Simulation summary

InZr2N in P63/mmc, #194 (-0.5% uniaxial strain along [0001]) was studied in PBEsol, where its density of states within about 0.2 eV of the Fermi level equals 0.411 states/eV per atom, its energy relative to the unstrained cell equals 0.198 meV/atom and its uniaxial stress, positive in tension equals -0.852 GPa. Within LDA, IrCo5 in P-62m (+1.2% shear strain between [1-100] and [0001]) is found to have a density of states within about 0.2 eV of the Fermi level of 1.451 states/eV per atom, a spin polarisation near the Fermi level of 14.83 %, a largest spin moment on one atom of 1.450 μB, an energy relative to the unstrained cell of 0.597 meV/atom and a shear stress of 1.500 GPa. Within SevenNet-0 (machine-learned potential), In5BN5As in Cm, #8 (remark: doubtful: the cells may differ in a second way, such as a distortion that only some of them made, so their differences needn't come from the stated change) is found to have a formation energy of 0.0 eV/atom. MnSc3Mg2S8 in R-3m, #166 (at 2 GPa) was studied in PBEsol, where its density of states within about 0.4 eV of the Fermi level equals 0.168 states/eV per atom, its spin polarisation near the Fermi level equals 66.34 % and its largest spin moment on one atom equals 3.571 μB. Ni4BSi in P4/mmm, #123 was studied in WC, where its density of states within about 0.2 eV of the Fermi level equals 0.326 states/eV per atom. Within SG4, WMoV9 in Cm, #8 (at 3 GPa) is found to have a density of states within about 0.4 eV of the Fermi level of 1.341 states/eV per atom. Hf2PbSrO6 in Pmma, #51 (Pmma order with 67% unlike pairs) was studied in r²SCAN, where its formation energy equals -3.3 eV/atom. ZnIrCa2O6 in C2/m, #12 was studied in PET-OMat-S (machine-learned potential), where its volume equals 12 Å³/atom. Within r2SCAN+D3(BJ), SnHfSe4 in P-1, #2 is found to have a lattice constant a of 3.777 Å, a lattice constant b of 6.634 Å, a lattice constant c of 6.644 Å, a density of 6.454 g/cm³ and a mean distance to the nearest neighbour of 2.678 Å. Within r²SCAN, TaTiVGe3 in Imm2, #44 (at 5 GPa) is found to have a density of states within about 0.2 eV of the Fermi level of 0.710 states/eV per atom. Within r²SCAN, RuTiZrPb3O9 in Amm2, #38 (+1.2% biaxial strain in the (100) plane) is found to have a lattice constant a of 3.989 Å, a lattice constant b of 5.756 Å, a lattice constant c of 17.48 Å, a density of 8.324 g/cm³, a mean distance to the nearest neighbour of 2.053 Å and a shortest distance from Zr to its first shell of neighbours of 2.028 Å. Bi2BaS6 in P-31m, #162 was studied in TASK, where its mean electron effective mass equals 0.82 m_e. Within r²SCAN, Ga2In2GeO8 in C2/m, #12 (-3% biaxial strain in the (001) plane) is found to have a volume of 12 Å³/atom. Experimentally, FeTe (P63/mmc) has a volume of 17.67 Å³/atom (diffraction). Within PET-OMat-S (machine-learned potential), iron monotelluride in Fm-3m, #225 (remark: not the ground state) is found to have a volume of 20 Å³/atom. NiAu6V in P4/mmm, #123 was studied in PBEsol, where its volume equals 16 Å³/atom. Within r²SCAN, Mg6Te5Se in C2/m, #12 (+2.4% shear strain between [001] and [010]) is found to have a hole mass (harmonic mean over directions) of 0.366 m_e, an energy relative to the unstrained cell of 1.615 meV/atom and a shear stress of 0.851 GPa. Within mBJ, Hf2SnSr3O9 in P4/mmm, #123 (at 1.5 GPa) is found to have a calculated band gap of 4.7 eV. Within PBEsol, Zn2GdGe2 in I4/mmm, #139 is found to have a volume of 18 Å³/atom. Within WC, Al2V in I4/mmm, #139 (remark: not the ground state) is found to have a density of states within about 0.2 eV of the Fermi level of 0.933 states/eV per atom, a mean Fermi velocity of 2.748 10⁵ m/s, a spin polarisation near the Fermi level of 23.12 % and a largest spin moment on one atom of 0.515 μB. Sn5Ge2C3 in R3m, #160 was studied in r²SCAN, where its volume equals 21 Å³/atom. Within HSE06, Pb3ZnO4 in Amm2, #38 is found to have a calculated band gap of 1.3 eV. SnGeSe3 in P-31m was studied in HSE06, where its calculated band gap equals 0.0 eV. Within r2SCANh, InLaS2 in R-3m, #166 (at 0.5 GPa) is found to have a calculated band gap of 2.3 eV. In the lab, unstrained IrNb (P4/mmm) shows a volume of 15.67 Å³/atom (diffraction). Within PET-OMAD-S (machine-learned potential), IrNb in P4/mmm, #123 (-1% uniaxial strain along [001]) is found to have a volume of 16 Å³/atom. Within HSE06, ZnHg2Mg2Te5 in R3m, #160 (R3m order with 12% unlike pairs) is found to have a calculated band gap of 0.9 eV. G-phase Al12Mn was studied in PBEsol+DMFT, where its largest lasting moment of a d shell in the paramagnet equals 0.210 μB, its largest instantaneous moment of a d shell equals 1.947 μB and its mass enhancement of the quasiparticles equals 1.087. TiCa2O3F2 in P4/nmm, #129 (on the lattice of Sr2TiO3F2) was studied in HSE06, where its mean electron effective mass equals 0.89 m_e. GeBi2Sb2Se7 in P3m1, #156 was studied in r2SCAN+rVV10, where its density equals 6.578 g/cm³, its mean distance to the nearest neighbour equals 2.836 Å, its lattice constant a equals 4.067 Å, its lattice constant c equals 22.68 Å and its mean distance from the Se site to its first shell of neighbours equals 2.908 Å. Within PBEsol, Pb3RuFe2O9 in P4/mmm is found to have a density of states within about 0.4 eV of the Fermi level of 0.445 states/eV per atom, a spin polarisation near the Fermi level of -23.10 % and a largest spin moment on one atom of 2.815 μB. Ti3HfC4 in Pmmm, #47 was studied in PET-MAD-S 1.6 (machine-learned potential) (remark: without LO-TO splitting), where its highest zone-center phonon frequency equals 679 cm-1. Within PET-OMat-S (machine-learned potential), NiCuZn2Se4 in I-42m (remark: without LO-TO splitting) is found to have a highest zone-center phonon frequency of 237 cm-1. Within r2SCAN+SOC, AuCu5Co4Hf6 in Amm2, #38 (at 4 GPa) is found to have a density of states within about 0.4 eV of the Fermi level of 0.666 states/eV per atom.